LiNi3Al2 [P-3m1, No. 164] by r²SCAN => mass per unit volume 5.75 g/cm^3, formation energy ΔE_cp relative to the most competing phases 9 meV atom⁻¹, E_coh 4.26 eV per atom, total density of states (TDOS) at E_F 0.57 per eV per atom
Mo2GaSi3(001) surface [P4mm, No. 99] by r²SCAN => surface formation energy 1.67 J/m2
LiScU2O4Cl8 [P-1, No. 2] by r2SCAN+rVV10 => mass per unit volume 4.10 g/cm^3, formation energy ΔE_cp relative to the most competing phases 13 meV atom⁻¹, E_coh 5.02 eV per atom
Ba5Ta4O15 [P63mc, No. 186] by HSE => cell volume per atom 14.6 Å^3/atom; vs experiment: Ba5Ta4O15 (P-3m1): volume 14.29 Å³/atom (298 K, diffraction)
Ni2AlSi3 [Pn-3m], (110) surface, no spin by r²SCAN => surface formation energy 1.61 J/m2
Mg3TeO6 (magnesium orthotellurate) [C2/c, No. 15] by a hybrid's calculation of manganese's light (HSE06 ΔSCF on r2SCAN+U's structure, scaled to measurement) => Mn²⁺ emission energy 2.28 eV
NaBe4TaO7 [P63mc, No. 186] by r²SCAN => modulus of rigidity (G) 126 GPa, Young's modulus of elasticity 314 GPa
La2Ni2Zn [Immm, No. 71] by r²SCAN => modulus of rigidity (G) 19 GPa, Young's modulus of elasticity 53 GPa
CsSbO2 [C2/c, No. 15], Sn substituting for Sb by r2SCAN+rVV10, against HSE06's band edges => donor ionisation energy (E_C − E_D) 2.85 eV, depth of the impurity acceptor level above the top of the valence band 1.39 eV, min(E_T − E_V, E_C − E_T) for the deepest defect level 1.39 eV
AlNbO3(001) surface [P21, No. 4] by r²SCAN => ionization potential 7.49 eV
Mg3RuW4O16 [P2/c, No. 13] by r2SCAN+U => modulus of rigidity (G) 75 GPa, Young's modulus of elasticity 194 GPa
V3O5 (trivanadium pentoxide) [P-1, No. 2] by r2SCAN+U => modulus of rigidity (G) 92 GPa, Young's modulus of elasticity 241 GPa
Li2Cu2SiTe4 [Pnma, No. 62], H interstitial by the study of a defect (r2SCAN, against HSE06's band edges) => defect formation energy (DFE) with E_F at the center of the band gap, under defect-favoring growth conditions 1.38 eV
PbSc2S4 [Fd-3m, No. 227] by HSE => computed band gap E_g 1.91 eV
TaNbS6 [P-1, No. 2] by r2SCAN+rVV10 => modulus of rigidity (G) 29 GPa, Young's modulus of elasticity 73 GPa
Be4ZrN4 [C2/c, No. 15], carriers: holes by HSE06 with spin-orbit coupling where it matters, averaged at 300 K, over all directions => average hole effective mass (HSE06) 1.24 m₀
La16MnIr7O48 [P-1, No. 2] by r²SCAN => modulus of rigidity (G) 37 GPa, Young's modulus of elasticity 95 GPa
Zr2TiSi [P42/n, No. 86] by r²SCAN => mass per unit volume 5.50 g/cm^3, E_coh 5.69 eV per atom, total density of states (TDOS) at E_F 0.838 per eV per atom
K2MnAlO4 [I-4] by r2SCAN+U => modulus of rigidity (G) 37 GPa, Young's modulus of elasticity 95 GPa
ReB2-type tungsten diboride(10-10) surface [P63/mmc, No. 194] by r²SCAN => surface formation energy 3.32 J/m2
K2Pt5Cu43 [P3, No. 143] by r²SCAN => enthalpy of formation -0.04 eV per atom
Hf5Pt2Cu3In3Sn2 [C2, No. 5] by r2SCAN+rVV10 => compression modulus 131 GPa
FeCr2S4 (iron thiochromite) [C2/m, No. 12], (20-1) facet by r²SCAN (remark: on (20−1), next to Cr and S) => r2SCAN E_act for H2_ads dissociation 1.07 eV, kinetic barrier to dissociative adsorption of H2 gas with the r2SCAN meta-GGA 0.92 eV, r2SCAN dissociative adsorption energy of H2 (adjacent fragments) 0.62 eV, energy of the H2 dissociation transition state with the r2SCAN functional 0.92 eV
GeI2 (germanium(II) iodide) [P-3m1, No. 164] by r2SCAN+rVV10 => computed band gap E_g 2.19 eV
Hf2O2N [Immm] by r2SCAN+D4 => mass per unit volume 10.30 g/cm^3, total density of states (TDOS) at E_F 0.163 per eV per atom
CsOH (caesium hydroxide) [Cmc21, No. 36] by r²SCAN => cell volume per atom 18.6 Å^3/atom
Cu2SiSe3 [P1, No. 1] by HSE => total magnetic moment per atom 0.00 μB per atom
BiGa(BO3)2 [R-3c, No. 167] by HSE => computed band gap E_g 5.35 eV
Os2BeSi2 [I4/mmm, No. 139] by GGA-PBEsol => total magnetic moment per atom 0.00 μB per atom
LaGeSbO6 [P312, No. 149] by HSE => enthalpy of formation -2.23 eV per atom
Na4MgGa2SnO8 [P2/m, No. 10] by r2SCAN+rVV10 => enthalpy of formation -2.16 eV per atom
GeSiO4 [P3121, No. 152] by r2SCAN+rVV10 => m_e* 0.48 m₀